## monoclinic Na3BO3 (P21/c)
r2SCAN results
V/N: 12 Å^3/atom
observed: volume 12.18 Å³/atom (diffraction)

## tetragonal HfO2
r2SCAN+rVV10 results
modulus of rigidity: 74 GPa
Young's modulus (Y): 199 GPa
observed: HfO2 (P21/c): shear modulus 109.2 GPa (powder, sonic resonance at room temperature); HfO2 (monoclinic, P21/c): Young's modulus 240 GPa (298 K)

## orthorhombic Mn-Fe compound MnFe (012) surface (Pmma)
r2SCAN results
remark: perhaps lowered by a distortion
surface energy per unit area: 1.8 J/m2

## ScV2O4 (I41/amd)
r2SCAN+U results
ρ: 4.41 g/cm³
signed distance to the hull of all other phases (positive above): 27 meV atom⁻¹
DOS(EF): 0.14 per eV per atom

## Cu4ZnAl (P3m1)
r2SCAN results
modulus of rigidity: 41 GPa
Young's modulus (Y): 113 GPa

## cubic magnesium iron hydride (Mg2FeH6) (Fm-3m)
HSEsol results
theoretical E_gap: 4.1 eV

## TiCo5 (Cmmm)
r2SCAN results
formation energy: -0.1 eV/atom

## orthorhombic As2TeSe2 (Pmn21)
r2SCAN results
formation energy: -0.1 eV/atom